DFT results

- CuBiNb2O6 (Pmm2): DFT-PBEsol calculated density 7.719 g/cm3, mean nearest-neighbour (NN) spacing 2.030 Å, lattice constant a 3.670 Å, lattice constant b 7.962 Å, lattice parameter c 4.081 Å, Cu-site bond length averaged over the 16 nearest neighbours 2.892 Å
- Mo6AgPt (Pm-3): DFT-PBEsol calculated density 11.89 g/cm3, mean nearest-neighbour (NN) spacing 2.548 Å, lattice constant a 4.970 Å, Ag-site bond length averaged over the 12 nearest neighbours 2.781 Å
- SnSi3O8 (P2/m): DFT-PBE calculated density 5.035 g/cm3, mean nearest-neighbour (NN) spacing 1.828 Å, lattice constant a 4.352 Å, lattice constant b 2.833 Å, lattice parameter c 8.854 Å, β (conventional cell) 90.35 °
- CuCrTe2 (P-4m2): DFT-PBEsol calculated density 5.912 g/cm3, mean nearest-neighbour (NN) spacing 2.555 Å, lattice constant a 4.226 Å, lattice parameter c 5.831 Å, Cr-site bond length averaged over the 4 nearest neighbours 2.593 Å
- Sr2SnTiO6 (Amm2): DFT-PBE calculated density 5.524 g/cm3, mean nearest-neighbour (NN) spacing 2.099 Å, lattice constant a 7.997 Å, lattice constant b 5.721 Å
- BaCaNb2O6 (P4/mmm): DFT-PBE calculated density 5.653 g/cm3, mean nearest-neighbour (NN) spacing 2.200 Å, lattice constant a 5.763 Å, lattice parameter c 4.062 Å, Ca-site bond length averaged over the 12 nearest neighbours 2.857 Å
- Ga3AlSb4 (P3m1): DFT-r2SCAN calculated density 5.168 g/cm3, mean nearest-neighbour (NN) spacing 2.659 Å, lattice constant a 4.334 Å, lattice parameter c 14.29 Å, Sb-site bond length averaged over the 4 nearest neighbours 2.662 Å
- Mn3Pd3AsP2 (P-6): DFT-PBEsol calculated density 8.219 g/cm3, mean nearest-neighbour (NN) spacing 2.426 Å, lattice constant a 6.358 Å, lattice parameter c 3.584 Å, Pd-site bond length averaged over the 4 nearest neighbours 2.413 Å
- β-molybdenum digermanide: DFT-PBEsol calculated density 8.989 g/cm3, mean nearest-neighbour (NN) spacing 2.666 Å, lattice constant a 3.298 Å, lattice parameter c 8.193 Å, shortest Mo–X distance (X any atom) 2.684 Å; vs experimental value: density 8.91 g/cm³ (β, MoSi2 type, calculated from X-ray cell), a = 3.313, c = 8.195 Å (β, X-ray diffraction)
- Ti (Im-3m): DFT-PBEsol calculated density 4.836 g/cm3, mean nearest-neighbour (NN) spacing 2.774 Å, lattice constant a 3.203 Å, shortest Ti–X distance (X any atom) 2.774 Å; vs experimental value: density 4.4 g/cm³ (β, bcc, high-temperature phase), a = 3.33 Å (β, bcc, phase stable above 900 C)
- Cd3MnS4 (Pmm2): DFT-r2SCAN calculated density 4.431 g/cm3, mean nearest-neighbour (NN) spacing 2.480 Å, lattice constant a 4.098 Å, lattice constant b 8.216 Å, lattice parameter c 5.792 Å, S-site bond length averaged over the 4 nearest neighbours 2.513 Å
- Ga2AlAs2Bi (I-4m2): DFT-PBE calculated density 5.457 g/cm3, mean nearest-neighbour (NN) spacing 2.557 Å, lattice constant a 4.228 Å, lattice parameter c 17.88 Å, Bi-site bond length averaged over the 4 nearest neighbours 2.713 Å
- fluorite-type copper dialuminide: DFT-PBEsol calculated density 4.147 g/cm3, mean nearest-neighbour (NN) spacing 2.482 Å, lattice constant a 5.731 Å, Cu-site bond length averaged over the 8 nearest neighbours 2.482 Å; vs experimental value: CuAl2 (khatyrkite, I4/mcm): density 4.42 g/cm³ (calculated from X-ray cell, natural crystal with minor Zn)
- VNiSi (P-62m): DFT-PBE (remark: not the ground state) calculated density 6.194 g/cm3, mean nearest-neighbour (NN) spacing 2.361 Å, lattice constant a 5.969 Å, lattice parameter c 3.590 Å, Ni-site bond length averaged over the 4 nearest neighbours 2.307 Å
- erbium monosulfide (Fm-3m), uniaxially strained by -1.2% along [001]: DFT-PBE (remark: not the ground state) calculated density 7.744 g/cm3, mean nearest-neighbour (NN) spacing 2.752 Å, shortest center-to-vertex distance in the S coordination polyhedron 2.752 Å, maximum first-shell S–neighbour separation r_max 2.787 Å, average transverse strain 0.067 %; vs experimental value: unstrained ErS (Fm-3m): density 8.38 g/cm³
- WTeO6 (I4/m): DFT-PBE calculated density 6.264 g/cm3, mean nearest-neighbour (NN) spacing 1.911 Å, lattice constant a 5.317 Å, lattice parameter c 7.642 Å, Te-site bond length averaged over the 5 nearest neighbours 1.917 Å
- Pb2HfSnO6 (P4/mmm): DFT-PBEsol calculated density 9.801 g/cm3, mean nearest-neighbour (NN) spacing 2.210 Å, lattice constant a 5.770 Å, lattice parameter c 4.110 Å, Sn-site bond length averaged over the 6 nearest neighbours 2.042 Å
- indium(I) bromide (Cmcm): DFT-r2SCAN calculated density 4.967 g/cm3, mean nearest-neighbour (NN) spacing 2.989 Å, lattice constant a 4.575 Å, lattice constant b 12.42 Å, lattice parameter c 4.581 Å, Br-site bond length averaged over the 5 nearest neighbours 3.226 Å; vs experimental value: density 4.96 g/cm³ (orthorhombic, 298 K), a = 4.46, b = 12.39, c = 4.73 Å (diffraction, on the paper's own axes)
- stumpflite (PtSb): DFT-PBE calculated density 12.29 g/cm3, mean nearest-neighbour (NN) spacing 2.789 Å, lattice constant a 4.221 Å, lattice parameter c 5.549 Å, Sb-site bond length averaged over the 6 nearest neighbours 2.804 Å; vs experimental value: a = 4.13, c = 5.47 Å (NiAs type, composition may deviate from nominal)
- HfVN2 (P4/mmm): DFT-PBE (remark: not the ground state) calculated density 10.14 g/cm3, mean nearest-neighbour (NN) spacing 2.191 Å, lattice constant a 3.099 Å, lattice parameter c 4.391 Å, V-site bond length averaged over the 6 nearest neighbours 2.192 Å
- Ga2PSb (R3m): DFT-PBEsol calculated density 5.011 g/cm3, mean nearest-neighbour (NN) spacing 2.449 Å, lattice constant a 4.087 Å, lattice parameter c 40.16 Å, P-site bond length averaged over the 4 nearest neighbours 2.433 Å
- NiAs-type BeTe (P63/mmc): DFT-PBE calculated density 5.885 g/cm3, mean nearest-neighbour (NN) spacing 2.682 Å, lattice constant a 3.844 Å, lattice parameter c 6.023 Å, shortest Be–X distance (X any atom) 2.682 Å; vs experimental value: BeTe (F-43m): density 5.09 g/cm³
- GeHf2O6 (C2): DFT-PBE calculated density 4.591 g/cm3, mean nearest-neighbour (NN) spacing 1.841 Å, lattice constant a 9.878 Å, lattice constant b 6.028 Å, lattice parameter c 6.390 Å, β (conventional cell) 92.20 °
- InAlO3 (R3m): DFT-PBEsol calculated density 5.767 g/cm3, mean nearest-neighbour (NN) spacing 1.939 Å, lattice constant a 3.246 Å, lattice parameter c 17.96 Å, In-site bond length averaged over the 6 nearest neighbours 2.175 Å